Crystal, Space group, Case, Method, Average volume per atom [Å³/atom], experimental value
tetragonal scandium tantalate (ScTaO4), P-4m2, external pressure of 9 GPa, GGA-PBEsol, 10.0, -
CaCu5-type lanthanum pentanickel, -, -, GGA-PBEsol, 13.7, volume = 14.42 Å³/atom (diffraction)